DFT results

PBEsol predicts that bcc V has a volume of 13 Å³/atom. Measurements on V (Im-3m) find a volume of 13.88 Å³/atom (diffraction).
r²SCAN+rVV10 gives intermetallic La$_5$CuBi$_3$ (space group No. 193) a volume of 31 Å³/atom.
r2SCAN gives thiospinel CuIr2S4 (space group Fd-3m) a volume of 17 Å³/atom. Experiment gives it a volume of 17.05 Å³/atom (295 K, diffraction).
r²SCANh predicts that Zn$_8$GaO$_5$(BO$_3$)$_2$(OH)$_3$ (space group No. 5) has a volume of 12 Å³/atom.